DFT results

vanadium(III) fluoride (R-3c) by HSE06+D3 -> calculated least direct gap 3.09 eV, density 3.62 g/cm³; vs measured: density = 3.363 g/cm³ (hexagonal)
MnSn2Te3 (P4/nmm) by HSE06 -> calculated least direct gap 0.55 eV
Y3Co4 (Cmcm) by PBE -> volume 18 Å³/atom
Ba2LuO3F (P4/nmm) by HSEsol -> energy of formation -3.4 eV/atom
K4Ag2Te (R-3m) by HSE06 -> volume 44 Å³/atom
Ni2Ga (P63/mmc) by PBE -> energy of formation -0.3 eV/atom
LaVS3 (Pnma) by r2SCAN+rVV10 -> calculated band gap 0.3 eV
sodium metaborate (P2_1) by r2SCAN+rVV10 -> volume 10 Å³/atom; vs measured: NaBO2 (R-3c): volume = 11.08 Å³/atom (diffraction)
Cr3TeBr4Cl3 (P3m1) by r2SCAN+rVV10 -> largest atomic moment 2.85 μB, magnetisation 0.00 T, lead of parallel spins over the best other order -1.8 meV per magnetic atom
Ba2NiF6 (I4/mmm) by r2SCAN -> density 5.56 g/cm³, energy above competing phases -2 meV/atom, cohesive energy 5.11 eV/atom
LiTiVO4 (Cmc2_1) by r2SCAN+U -> density 3.99 g/cm³, energy above competing phases 13 meV/atom
LuOI (P4/nmm) by DD-r2SCANH with spin-orbit coupling -> excess of the least direct gap over the band gap by DD-r2SCANH 0.28 eV